DFT results

## HfO2:Sc (Pca2₁, 6.25% cation-site substitution, 1.56% of O sites vacant for charge balance), (111) film, -1% epitaxial strain, one Hf30Sc2O63 SQS supercell
r2SCAN results
remark: not checked against measurements
lattice constant a: 5.212 Å
lattice constant b: 5.008 Å
lattice constant c: 5.063 Å

## 12-formula-unit anatase TiO2 cell containing 4 Al_Ti and 2 oxygen vacancies (V_O), P1, one SQS, σ_ij = 0, ideal anatase frame with a ≤ b
LDA results
remark: not checked against measurements
lattice constant a: 3.459 Å
lattice constant b: 3.766 Å
lattice constant c: 9.936 Å
volume per formula unit: 32.09 Å³
largest deviation of a cell angle from 90°: 7.3 degrees

## anatase-phase TiO2 in which 1 Al and 1 V replace Ti atoms in a cell of 8 formula units, lowest-energy configuration found, zero stress, space group P2, axes of the ideal anatase cell with a ≤ b
PBEsol results
remark: not checked against measurements
lattice constant a: 3.735 Å
lattice constant b: 3.735 Å
lattice constant c: 9.512 Å
volume per formula unit: 33.17 Å³
largest deviation of a cell angle from 90°: 0.2 degrees

## Ni3S2 (space group R32)
r2SCAN results
lattice constant a (hexagonal axes): 5.677 Å
lattice constant c (hexagonal axes): 7.057 Å

## wz-AlN:Mg,Zr with 16.7% Mg and 16.7% Zr as percentages of all cation sites, (0001) film, -2% epitaxial strain, one Al32Mg8Zr8N48 SQS supercell
r2SCAN+rVV10 results
remark: not checked against measurements
lattice constant a: 3.178 Å
lattice constant c: 5.137 Å

## polar orthorhombic (Pca21) HfO2 with Pb on 6.25% of the cation sites and compensating vacancies on 3.12% of the O sites, stress-free, one quasi-random Hf30Pb2O62 cell
PBEsol results
remark: not checked against measurements
lattice constant a: 5.260 Å
lattice constant b: 5.009 Å
lattice constant c: 5.079 Å

## LiMgAuSn (space group F-43m, No. 216)
r2SCAN results
remark: the lattice has imaginary phonons at 295 K in one or more functionals
lattice constant a: 6.626 Å
experimental value: a = 6.465 Å (diffraction)

## B1-phase AlN with Mg occupying 8.33% and Ti occupying 8.33% of cation sites, 0 GPa, Al40Mg4Ti4N48 quasirandom supercell, single configuration
PBEsol results
remark: not checked against measurements
lattice constant a: 4.085 Å